DFT results

## O'3-sodium nickel oxide [C2/m]
r²SCAN+U results
largest atomic moment: 0.99 μB
magnetisation: 0.00 T
lead of parallel spins over the best other order: -4 meV per magnetic atom
observed: ordered moment = 1 μB (monoclinic Jahn-Teller distorted layered structure, powder, for Ni, neutron diffraction)

## Gd6TeO12 [R-3]
DFT-r2SCAN results
largest atomic moment: 6.83 μB
magnetisation: 0.00 T
lead of parallel spins over the best other order: -5 meV per magnetic atom

## EuZnF4 [I4_1/a]
DFT-r2SCAN results
remark: the magnetic order is undecided
largest atomic moment: 6.72 μB
magnetisation: 0.94 T
size of the spin polarisation at Fermi level: 91 %
lead of parallel spins over the best other order: 1 meV per magnetic atom

## Ni3Co3O8 [Pmm2]
r²SCAN+U results
largest atomic moment: 2.87 μB
magnetisation: 0.08 T
size of the spin polarisation at Fermi level: 100 %
lead of parallel spins over the best other order: -75.5 meV per magnetic atom

## MnPb8O [C2/m]
DFT-r2SCAN results
largest atomic moment: 3.86 μB
magnetisation: 0.00 T
size of the spin polarisation at Fermi level: 0.0 %
lead of parallel spins over the best other order: -117 meV per magnetic atom

## Rb4Fe3Cl12 [R-3m]
r²SCAN+U+rVV10 results
largest atomic moment: 4.00 μB
magnetisation: 0.00 T
lead of parallel spins over the best other order: -6 meV per magnetic atom

## CaFe4P4 [P4/mmm]
r²SCAN+rVV10 results
largest atomic moment: 1.69 μB
magnetisation: 0.00 T
size of the spin polarisation at Fermi level: 0.0 %
lead of parallel spins over the best other order: -24 meV per magnetic atom

## BiMn3Sb5O18 [P3]
r²SCAN+U results
remark: the magnetic order is undecided
largest atomic moment: 4.22 μB
magnetisation: 0.00 T
lead of parallel spins over the best other order: -7 meV per magnetic atom

## LiLa2FeO6 [R-3]
DFT-HSE06 results
largest atomic moment: 2.61 μB
magnetisation: 0.00 T
lead of parallel spins over the best other order: -9 meV per magnetic atom

## FeGe2S5 [Ccc2]
DFT-r2SCAN results
largest atomic moment: 3.14 μB
magnetisation: 0.00 T
lead of parallel spins over the best other order: -48 meV per magnetic atom

## Ni3TeO6 [R3]
r²SCAN+U results
largest atomic moment: 1.70 μB
magnetisation: 0.00 T
lead of parallel spins over the best other order: -10.6 meV per magnetic atom
observed: ordered moment = 1.93 μB (for Ni, taken as equal on the three Ni sites, at 1.5 K, by neutron diffraction, on a powder)

## MnTiF6 [R-3]
DFT-r2SCAN results
largest atomic moment: 4.20 μB
magnetisation: 0.00 T
lead of parallel spins over the best other order: -3 meV per magnetic atom